Simulation summary

Zn2GeO4 (Cmc21) was studied in DFT-r2SCAN, where its atomic volume equals 9.6 Å3/atom. In the lab, Zn2GeO4 (R-3) shows a volume of 13.41 Å³/atom (diffraction).
Within SevenNet-0 (machine-learned potential), cubic FeLaBa₂O₆ (Fm-3m) (remark: not the ground state) is found to have an atomic volume of 15.4 Å3/atom.
ZnSc2ZrN4 (I-4) was studied in DFT-HSE06, where its atomic volume equals 14.1 Å3/atom.
Within PET-MAD-S 1.6 (machine-learned potential), BaScSe2F (P4/mmm) is found to have an atomic volume of 24.1 Å3/atom.